Formula  Space group  Functional  Remark  Result  experimental value
gadolinium pyrogermanate  P1  HSE06  -  computed least direct gap 5.21 eV; computed band gap with spin-orbit coupling 5.21 eV  -
ordered Mg0.25Cd0.75Sb2  C222  HSE06  -  computed least direct gap 0.71 eV  -
ordered Sn0.2Ge0.8Te  R3m  HSE06  -  computed least direct gap 0.80 eV  -
Si2OS3  P-31m  HSE06+D3  -  computed least direct gap 4.93 eV; density 2.30 g/cm³; energy above competing phases 54 meV/atom  -
copper(I) iodide  P-3m1  HSE06+D3  -  computed least direct gap 2.96 eV; density 6.25 g/cm³  CuI (marshite, cubic, F-43m): density = 5.68 g/cm³ (specific gravity); CuI (γ, F-43m): band gap = 3.1 eV (direct)
scandium tantalate  P2_1/c  r²SCAN  -  computed least direct gap 3.16 eV  -
MgCd2Sb6  I4_122  HSE06  -  computed least direct gap 0.59 eV  -
In2SbN  Pna21  r²SCAN  -  computed least direct gap 0.31 eV  -
Ag3SnGe4P6  Fmm2  HSE06  -  computed least direct gap 0.75 eV  -
Cs2CuNbTe4  Pca2_1  HSE06  -  computed least direct gap 1.94 eV; computed band gap with spin-orbit coupling 1.81 eV  -
RbLi2ErCl6  P312  HSE06  4f levels left out  computed least direct gap 6.89 eV; computed band gap with spin-orbit coupling 6.80 eV  -
BaPb4O5  P4/n  HSE06  -  computed least direct gap 2.85 eV; computed band gap with spin-orbit coupling 2.81 eV; density 7.44 g/cm³; energy above competing phases 50 meV/atom  -
CdGa2SnP4  Pc  HSE06+D3  -  computed least direct gap 1.69 eV; computed band gap with spin-orbit coupling 1.67 eV; density 4.68 g/cm³; energy above competing phases 21 meV/atom  -
HgTi2O5  P-1  r2SCANh  -  computed least direct gap 4.12 eV; density 6.06 g/cm³  -
lead titanate  P4_122  HSE06  -  computed least direct gap 3.16 eV; computed band gap with spin-orbit coupling 3.09 eV; density 8.11 g/cm³; energy above competing phases 36 meV/atom  PbTiO3 (P4mm): density = 7.78 g/cm³ (ceramic)
ordered In0.4Al0.6As  Imm2  r2SCANh  -  computed least direct gap 1.93 eV; density 4.59 g/cm³  -
bismuth bromide  R-3c  HSE06  -  computed least direct gap 2.50 eV  -
Li2ZnSnS4  I-4  HSE06  -  computed least direct gap 3.35 eV  Li2ZnSnS4 (Pc): band gap = 2.87 eV (powder, diffuse reflectance)
aluminum nitride  Pbam  HSE06  -  computed least direct gap 5.46 eV  AlN (F-43m): smallest direct gap = 5.93 eV (film, spectroscopic ellipsometry)
Na2ZnSn4Ge  Cc  HSE06  -  computed least direct gap 0.98 eV  -
BaS2O6  Pa-3  HSE06  -  computed least direct gap 7.76 eV; density 3.50 g/cm³; energy above competing phases 94 meV/atom  -
CaLaO2(O2)  Cm  HSE06  -  computed least direct gap 1.95 eV  -
Ca2(O2)F2  C2/m  HSE06  -  computed least direct gap 6.32 eV  -
GaAl2Sb3  Cc  HSE06  -  computed least direct gap 1.58 eV; computed band gap with spin-orbit coupling 1.36 eV  -
magnesium tin nitride  Pbam  HSE06  -  computed least direct gap 2.13 eV; density 5.08 g/cm³; energy above competing phases 17 meV/atom  MgSnN2 (alloy, Fm-3m): band gap = 2.3 eV
NbSbO5  Imma  HSE06  -  computed least direct gap 3.79 eV; computed band gap with spin-orbit coupling 3.53 eV; density 5.16 g/cm³; energy above competing phases 19 meV/atom  -
Cu9Cd3SnSb3S13  R3c  HSE06  -  computed least direct gap 2.12 eV; density 4.97 g/cm³; energy above competing phases 2 meV/atom  -
ordered Mg0.5Hg0.5S  P-4m2  HSE06  -  computed least direct gap 2.09 eV; computed band gap with spin-orbit coupling 2.08 eV; density 4.95 g/cm³; energy above competing phases 14 meV/atom  -
Ca4SbBr5  P2/m  HSE06  -  computed least direct gap 2.08 eV  -
Mg2NbO2F3  Pmn21  r2SCAN0  -  computed least direct gap 3.32 eV; density 4.20 g/cm³; energy above competing phases 53 meV/atom  -
KPrSnTe3  P3m1  HSE06  4f levels left out  computed least direct gap 2.16 eV; computed band gap with spin-orbit coupling 1.23 eV  -
Na2Ga2SiP4  P-421m  r²SCAN  -  computed least direct gap 0.59 eV  -